Simulation summary

Crystal, Space group, Case, Method, Remark, Result, experimental value
nickel molybdenum oxide (NiMo2O7), P-1, (001) facet, "HSE06, as a correction to r2SCAN+U+rVV10", -, ionization energy I from DFT-HSE06 9.21 eV; electron affinity χ of the lowest-energy surface calculated with HSE06 5.67 eV, -
In3CaSr2Na3O9, C2, -, r²SCAN, -, volume per atom 13.5 A^3/atom, -
Li2HfO3 (lithium hafnate), Cmmm, -, r²SCAN, -, magnetic moment 0.00 μ_B/atom, -
tantalum niobium gold carbide (Ta7Nb2Au4C6), P2/m, -, r²SCAN, -, ρ_calc 14.55 g cm⁻³; decomposition energy ΔEd (compound minus competing phases) 21 meV atom⁻¹; E_coh per atom 7.23 eV/atom; electronic DOS g(EF) 0.32 per eV per atom, -
intermetallic BaCu3Al2, Cmcm, -, r²SCAN, -, ρ_calc 5.64 g cm⁻³; decomposition energy ΔEd (compound minus competing phases) 4 meV atom⁻¹; E_coh per atom 3.74 eV/atom; electronic DOS g(EF) 0.46 per eV per atom, -
OsIr, Pmma, "(100) surface, slab: large", r²SCAN, -, meta-GGA (r2SCAN) adsorption energy for *N -0.90 eV; meta-GGA (r2SCAN) adsorption energy for *O -0.05 eV; E_ads(N) − E_ads(O) (r2SCAN) -0.85 eV, -
yttrium bismuth scandium oxide (YBi2ScO8), P2/c, -, HSE, -, calculated minimum vertical gap between the valence and conduction bands 2.36 eV; calculated Eg^SOC 2.40 eV, -
Zr6In4C3H2, R3m, -, r²SCAN, -, Wulff-shape surface energy Σγ_hkl A_hkl/ΣA_hkl 0.87 J/m²; area fraction of the dominant facet family in the Wulff shape 61 %; equilibrium crystal shape (ECS) flatness 2.86; equilibrium crystal shape (ECS) elongation 1; Wulff shape sphericity Ψ 0.72; formation energy E_f of 5 nm NPs -0.585 eV/atom, -
thorium germanide (ThGe), P6_3/mmc, -, r²SCAN, -, ΔEf -0.87 eV/atom, -
Na12Nb4O17, P1, -, HSE, -, calculated bandgap 5.00 eV, -
ZnBeS2, R3m, -, r²SCAN, -, hydrogenic donor binding energy 103.4 meV; hydrogenic donor radius 8.6 Å; static relative permittivity εr screening a point charge 8.0, -
Si2O3Te, P21, "(100) surface, another cut", r2SCAN+rVV10, may be polar, surface energy per unit area 1.00 J/m², -
Ta15VW16O87Se, R3m, -, r2SCAN+rVV10, -, calculated bandgap 1.46 eV, -
intermetallic Li9Ir8Al19, P-31m, (11-24) facet, r²SCAN, -, surface energy per unit area 1.43 J/m², -
intermetallic Rh2IrIn3, Immm, -, r²SCAN, -, ρ_calc 12.41 g cm⁻³; E_coh per atom 4.60 eV/atom; electronic DOS g(EF) 0.308 per eV per atom, -
lithium titanium tantalum nitride (LiTi2Ta3N6), P6_3/mcm, -, r²SCAN, -, ρ_calc 10.30 g cm⁻³; E_coh per atom 6.89 eV/atom; electronic DOS g(EF) 0.056 per eV per atom, -
LiInSiO4, Pnma, -, HSE, -, volume per atom 11.1 A^3/atom, "volume = 11.02 Å³/atom (293 K, diffraction)"
cadmium nickel oxide (CdNi2O4), I4_1/amd, (103) facet, r²SCAN, may be polar, surface energy per unit area 1.09 J/m², -
intermetallic Fe3Rh2Al, P4/mmm, (102) facet, r²SCAN, -, vacuum work function 4.42 eV, -
A15 V3Pt, Pm-3n, (110) surface, r²SCAN, -, vacuum work function 3.98 eV, -
NaCu4O5, I4/m, -, GGA-PBEsol, -, ΔEf -0.66 eV/atom, -
potassium barium aluminum telluride (KBaAlTe3), Pnma, -, r2SCAN+rVV10, -, B0 22 GPa, -
calcium copper aluminum oxide (Ca2CuAlO4), P4/mmm, -, r²SCAN, -, ΔEf -2.70 eV/atom, -
intermetallic Pd4Sn, I4/m, -, r²SCAN, -, ΔEf -0.41 eV/atom, -